| formula | space group | case | expt. | method | volume [A^3/atom] |
|---|---|---|---|---|---|
| ordered Mg0.5Zn0.5S0.5Se0.5 | P6_3mc | - | - | r²SCAN | 22.8 |
| CdPb4SnTe6 | P-3m1 | - | - | r²SCAN | 33.2 |
| ordered InP0.4As0.6 | Cm | at 1.5 GPa | - | GGA-PBEsol | 26.4 |
| AuBaGe3 | I4mm | - | - | MACE-MPA-0 (machine-learned potential) | 23.7 |
| CsS2Sc | R-3m | - | - | PET-OMat-S (machine-learned potential) | 26.3 |
| L12 Pd3Sn | - | +1.2% biaxial strain in the (001) plane | unstrained Pd3Sn (Pm-3m): volume = 15.71 Å³/atom (diffraction) | PET-OMat-S (machine-learned potential) | 16.6 |
| ordered In0.25Al0.75As0.25P0.75 | Amm2 | - | - | GGA-PBEsol | 22.2 |
| CuGe3NiO8 | Cm | -1.5% biaxial strain in the (100) plane | - | GGA-PBEsol | 10.1 |
| CdHgTe2 | P-4m2 | at 8 GPa | - | GGA-PBEsol | 29.8 |
| AuCdCsSe2 | Cmme | -0.75% biaxial strain in the (001) plane | - | GGA-PBEsol | 29.7 |
| Ba2O9V3 | P2_1 | -1% biaxial strain in the (001) plane | unstrained Ba2O9V3 (P21): volume = 14.70 Å³/atom (diffraction) | r²SCAN | 14.7 |
| Al4Si | I4/m | - | - | HSE | 15.7 |
| GeO6Zr2 | Cm | - | - | r²SCAN+D3(BJ) | 12.4 |
| ordered CdSe0.5Te0.5 | I-42d | - | - | PET-OMat-S+D3(BJ) (machine-learned potential) | 31.6 |
| Al2PtRhTi2 | P-6m2 | - | - | OFR2 | 14.8 |
| ordered Zn0.5Hg0.5S0.25Se0.75 | P3m1 | - | - | HISS+SOC | 24.7 |